With r2SCAN+rVV10, we obtain for Au1 Cu1 Sn1 (space group No. 139) a mass density of 11.82 g/cm^3, a formation energy ΔE_cp relative to the most competing phases of 14 meV per atom, an energy of cohesion of 3.88 eV atom⁻¹ and an electronic DOS g(E_F) of 0.28 per eV per atom.

With HSE06 hybrid DFT, we obtain for Ga4 Sb2 Sn1 Te1 (space group No. 121) a magnetic moment of 0.00 μB/atom.

With r2SCAN meta-GGA, we obtain for Ba2 F6 Mg1 (space group No. 139) a mass density of 5.14 g/cm^3, a formation energy ΔE_cp relative to the most competing phases of 7 meV per atom and an energy of cohesion of 5.30 eV atom⁻¹.

With r2SCAN meta-GGA, we obtain for Cr2 Ge5 Ti4 (space group No. 72) a modulus of elasticity in shear of 92 GPa and a Young's modulus of 220 GPa.

Calculations on K3PtH5 (space group P4/mbm) with r2SCAN meta-GGA yield a modulus of elasticity in shear of 11 GPa and a Young's modulus of 27 GPa.

With r2SCAN meta-GGA, we obtain for Cu2 S2 Sn1 Te1 (space group No. 36) a magnetic moment of 0.00 μB/atom.

With r2SCAN+U, we obtain for K2Zr2O5 (space group Pnna) a bulk modulus B of 89 GPa.

With HSE06 hybrid DFT, we obtain for cobalt niobate (space group No. 136) a theoretical energy band gap of 3.07 eV.

Calculations on MgZr4O9 (space group C2/m) with r2SCAN meta-GGA yield a mass density of 5.36 g/cm^3, a formation energy ΔE_cp relative to the most competing phases of 64 meV per atom and an energy of cohesion of 7.14 eV atom⁻¹.

Experimentally, MnS (F-43m) has a formation enthalpy of -47.6 kcal/mol, or -1.03 eV/atom (β, sphalerite, 298 K). With r2SCAN meta-GGA, we obtain for zinc blende manganese sulfide a formation enthalpy of -1.12 eV atom⁻¹.

Calculations on the (10-12) B3 Co7 Y2 surface (space group No. 191) with r2SCAN meta-GGA yield an E_surf of 2.27 J/m2.

Experiment gives SnO2 (P42/mnm) a volume of 11.92 Å³/atom (diffraction). With r2SCAN meta-GGA, we obtain for rutile SnO2 (space group P42/mnm) a volume of 12.1 A^3/atom.

Experimentally, PdO (P42/mmc) has a formation enthalpy of -112 kJ/mol and a cohesive energy of 3.84 eV per atom (heats of formation). Calculations on tetragonal palladium oxide (space group No. 131) with the RPA on formation and cohesion (on r2SCAN's orbitals) yield a RPA-calculated E_form of -0.56 eV atom⁻¹ and a RPA cohesive energy of 3.58 eV atom⁻¹.

Measurements on MgZn3Te4 (alloy, F-43m) find a band gap of 2.4 eV (UV-vis-NIR transmittance). With HSE06 hybrid DFT, we obtain for MgZn3Te4 (space group I-42m) a theoretical smallest valence-to-conduction band separation at the same k-point of 2.45 eV and a bandgap calculated with spin–orbit coupling (SOC) of 2.15 eV.

Calculations on the (11-26) surface of TaNb2B6 (space group P6/mmm) with r2SCAN meta-GGA yield an E_surf of 1.99 J/m2.

Calculations on the (111) half-Heusler ScNiBi surface (no spin) with r2SCAN meta-GGA (remark: may be polar) yield an E_surf of 1.53 J/m2.

Calculations on Nb1 P1 V2 (space group No. 86) with r2SCAN meta-GGA yield a formation enthalpy of -0.69 eV atom⁻¹.

Calculations on the (10-10) C2 Ga1 Nb4 surface (space group No. 194) with r2SCAN meta-GGA yield an electron work function of 4.18 eV.

With HSE06 hybrid DFT, we obtain for ordered GaTe0.25Se0.75 (space group No. 186) a theoretical energy band gap of 1.44 eV.

Calculations on Os1 Sn1 Th2 (space group No. 11) with r2SCAN+rVV10 yield a mass density of 11.84 g/cm^3, a formation energy ΔE_cp relative to the most competing phases of -7 meV per atom, an energy of cohesion of 6.71 eV atom⁻¹ and an electronic DOS g(E_F) of 0.74 per eV per atom.

Calculations on Au6 Ga3 Sr2 (space group No. 167) with r2SCAN meta-GGA yield a mass density of 11.42 g/cm^3, a formation energy ΔE_cp relative to the most competing phases of -26 meV per atom, an energy of cohesion of 3.57 eV atom⁻¹ and an electronic DOS g(E_F) of 0.28 per eV per atom.

Calculations on lithium gallium selenide (space group No. 33) with r2SCAN meta-GGA yield a bulk modulus B of 39 GPa.

With r2SCAN meta-GGA, we obtain for YMoFe11 (space group Imm2) a modulus of elasticity in shear of 78 GPa and a Young's modulus of 198 GPa.

Calculations on ZrAsTe (space group Immm) with r2SCAN+rVV10 yield a mass density of 6.85 g/cm^3, a formation energy ΔE_cp relative to the most competing phases of -13 meV per atom, an energy of cohesion of 4.89 eV atom⁻¹ and an electronic DOS g(E_F) of 0.11 per eV per atom.